- AgC₂N₃ (space group #62), +2% equibiaxial strain in (001): DFT (r2SCAN) length of lattice vector a 16.36 angstrom, cell length b 3.611 angstrom, unit cell dimension c 6.069 angstrom, density ρ 3.221 g/cm^3, average nearest-neighbor distance 1.339 angstrom, shortest C–X distance (X in the first shell) 1.167 angstrom [measured: AgC2N3 (Pnma): a = 16.133, b = 3.612, c = 5.983 Å (diffraction, on the paper's own axes)]
- SrPtO₃ (space group #74): hybrid DFT (HSE06) length of lattice vector a 5.491 angstrom, cell length b 7.863 angstrom, unit cell dimension c 5.700 angstrom, density ρ 8.927 g/cm^3, average nearest-neighbor distance 2.097 angstrom, shortest Pt–X distance (X in the first shell) 2.024 angstrom
- Pt (space group #194): DFT (r2SCAN) length of lattice vector a 2.761 angstrom, unit cell dimension c 9.293 angstrom, density ρ 21.12 g/cm^3, average nearest-neighbor distance 2.761 angstrom [measured: Pt (cubic, Fm-3m): density 21450 kg/m³ (293 K)]
- TiZrTaSe₆ (space group #156), +0.75% equibiaxial strain in (0001): r2SCAN+rVV10 length of lattice vector a 3.636 angstrom, unit cell dimension c 18.41 angstrom, density ρ 6.251 g/cm^3, average nearest-neighbor distance 2.618 angstrom, shortest Se–X distance (X in the first shell) 2.569 angstrom, maximum distance from Se to its first-shell neighbors 2.664 angstrom
- ZrTa₃C₄ (space group #65): DFT (r2SCAN) length of lattice vector a 6.390 angstrom, cell length b 9.039 angstrom, unit cell dimension c 3.191 angstrom, density ρ 12.29 g/cm^3, average nearest-neighbor distance 2.239 angstrom
- Co₂HfSi₂ (space group #139): DFT (r2SCAN) length of lattice vector a 3.698 angstrom, unit cell dimension c 9.554 angstrom, density ρ 8.960 g/cm^3, average nearest-neighbor distance 2.347 angstrom, shortest Si–X distance (X in the first shell) 2.218 angstrom, maximum distance from Si to its first-shell neighbors 2.326 angstrom
- hexagonal BaBr₂, -3% [1-100] uniaxial strain: DFT (r2SCAN) length of lattice vector a 8.383 angstrom, unit cell dimension c 4.928 angstrom, density ρ 4.830 g/cm^3, average nearest-neighbor distance 3.285 angstrom, shortest Br–X distance (X in the first shell) 3.180 angstrom, maximum distance from Br to its first-shell neighbors 3.933 angstrom [measured: unstrained BaBr2 (Pnma): density 4.78 g/cm³ (298 K)]
- Cu₂HgPbS₄ (space group #121), +1% equibiaxial strain in (001): DFT (r2SCAN) length of lattice vector a 5.684 angstrom, unit cell dimension c 11.06 angstrom, density ρ 6.165 g/cm^3, average nearest-neighbor distance 2.377 angstrom, shortest S–X distance (X in the first shell) 2.306 angstrom, maximum distance from S to its first-shell neighbors 2.607 angstrom